First-principles data

DFT-r2SCAN run on FeNiF₆ in R3̄, no. 148 (remark: doubtful) finished: lattice parameter c = 13.14 Å
DFT-r2SCAN run on Pd₃NiSn₂Sb₆ in R3̄, no. 148, ε_biax = +0.5% in the (101̄0) plane finished: lattice parameter c = 11.22 Å, ρ = 8.200 g cm⁻³, mean nearest-neighbor separation = 2.634 Å, minimum first-shell distance around Sn = 2.677 Å, longest Sn–neighbour distance in the first coordination sphere = 2.883 Å, (101̄0) out-of-plane strain = -0.641 %
DFT-r2SCAN run on D022 VPt₃ in I4/mmm, no. 139, ε_biax = -0.75% in the (100) plane finished: lattice parameter c = 7.852 Å, ρ = 18.01 g cm⁻³, mean nearest-neighbor separation = 2.733 Å, minimum first-shell distance around Pt = 2.733 Å, longest Pt–neighbour distance in the first coordination sphere = 2.771 Å, (100) out-of-plane strain = 0.829 % [measured: unstrained VPt3 (I4/mmm): a = 3.861, c = 7.824 Å (diffraction)]
HSE06+D3 run on HgO in P3221, +0.75% biaxial strain in the (10-10) plane finished: lattice parameter c = 8.917 Å, ρ = 10.32 g cm⁻³, mean nearest-neighbor separation = 2.030 Å, minimum first-shell distance around Hg = 2.030 Å, longest Hg–neighbour distance in the first coordination sphere = 2.030 Å, (101̄0) out-of-plane strain = -0.538 % [measured: unstrained HgO (trigonal, P3121): a = 3.577, c = 8.681 Å, density 11.14 g/cm³]